Formula	Space group	System	Functional	Remark	Result	lab value
CoNiGeSi	P21	(100) surface, 4.6 Å film	WC	doubtful: it includes the strain energy of another functional's geometry	γ_surf 1.3 J m⁻²	-
antifluorite Li2S	Fm-3m	neutral Li vacancy, 48-atom cell	PBEsol	-	calculated largest energy gap near the Fermi level 3.281 eV; calculated HOMO-LUMO energy gap ΔE_HL 0.000 eV	-
ZnInAlO4	R3m	(11-20) surface, 6.6 Å film	r2SCAN+D3(BJ)	-	ionisation energy 6.5 eV	-
bismuth oxytelluride (Bi₂O₂Te)	I4/mmm	-	PBEsol	-	mean atomic volume 20 Å³/atom	-
Na2CdPb	F-43m	neutral Cd vacancy, 32-atom cell	PBE	-	mean density of states in a window of roughly ±0.4 eV centred on E_F 0.286 states/eV per atom	-
palladium ditelluride (PdTe₂)	Pa-3	neutral Pd-on-Te antisite (Pd_Te), 24-atom cell	PBEsol	doubtful	calculated HOMO-LUMO energy gap ΔE_HL 0.000 eV	-
zinc-blende gallium(III) nitride	-	(110) surface plane, 8.0 Å film	BLYP	-	calculated bandgap 1.4 eV	bulk GaN (cubic, F-43m): band gap = 3.3 eV
ZrSeF2	P4/mmm	Sb substituting for Zr, 1 in 8	r2SCAN	doubtful: the moment doesn't fit the electron count, so bands are partly filled on this k-mesh	total magnetization of the cell 0.574 μ_B; largest local magnetic moment (spin contribution) 0.139 μ_B	-
Mo₂W₅	Fmmm	(100) surface plane, 6.4 Å film	PET-OMAD-S (machine-learned potential)	-	γ_surf 4.0 J m⁻²	-
Ga3P2As	Imm2	-	SCAN	-	calculated bandgap 1.4 eV	-
magnesium tin nitride (MgSnN₂)	R3m	(11-20) surface plane, 5.1 Å film	PBE+D3(BJ)	-	calculated bandgap 0.1 eV	bulk MgSnN2 (alloy, Fm-3m): band gap = 2.3 eV
CoPt	R-3m	(11-20) surface plane, 6.6 Å film	r2SCAN	-	magnetization M 1.2 μ_B/atom	-
CuTa	R-3m	(10-10) surface plane, 4.8 Å film	EAM (force field)	-	γ_surf 2.0 J m⁻²	-
CdPbSSe	R3m	(11-20) surface, 6.1 Å film	PBE	-	γ_surf 0.4 J m⁻²	-
CoMoTa₂	Fm-3m	(110) surface plane, 6.6 Å film	PBEsol	-	magnetization M 0.1 μ_B/atom	-
Pb₂S₃Sn	Immm	(001) surface plane, 12.4 Å film	HSEsol	-	E_vac − E_CBM 3.2 eV	-